Simulation summary

compound	symmetry	case	experiment	method	result
rhombohedral KLaTe2	R-3m	-	volume 38.36 Å³/atom (diffraction)	r²SCAN+rVV10	V/N 38 Å^3/atom
monoclinic Mg6Se5S	C2/m	-	-	r2SCAN	V/N 20 Å^3/atom
Ho2Pt8B	Amm2	(115) surface	-	r2SCAN	specific surface energy 1.4 J/m2
B1 ScSe	-	spin-orbit: if heavy	-	r2SCAN	ρ(300 K) for 8 nm × 8 nm wire (r2SCAN, SOC-corrected where applicable) 62.6 uOhm cm
Ba3Si2B6O16	P-1	-	-	HSE06	computed band gap 7.4 eV
tetragonal Mg4In2N	I4_1/amd	-	-	r²SCAN+rVV10	K0 68 GPa
rhombohedral Ca2Rh3P	R-3m	-	-	r2SCAN	V/N 17 Å^3/atom
tetragonal Hf5Te4	I4/m	-	-	r²SCAN+rVV10, from the Fermi surface	average plasma frequency ωp 2.69 eV